- W₄Mo₃ (R3̄m, no. 166), under biaxial strain of -2.4% in the (0001) plane: EAM (force field) atomic volume 15 Å³/atom
- Pt (R3̄m, no. 166): optB86b-vdW atomic volume 15 Å³/atom; vs expt.: Pt (Fm-3m): volume 15.09 Å³/atom (diffraction)